First-principles data

PET-MAD-S 1.6 (machine-learned potential) run on orthorhombic IrGe [Pnma] finished: volume = 16 Å³ per atom [expt.: volume 15.37 Å³/atom (diffraction)]
LDA run on rhombohedral Zn4KP3 (11-20) [R-3m], 4.0 Å film finished: ionization potential = 4.4 eV